## Na₃AgO₂ (Ibam, no. 72)
r2SCAN+rVV10 results
volume: 14.2 Å³ per atom
experiment: volume 14.68 Å³/atom (diffraction)

## CaVO₂ (I4₁/amd, no. 141)
r2SCAN+U results
volume: 11.8 Å³ per atom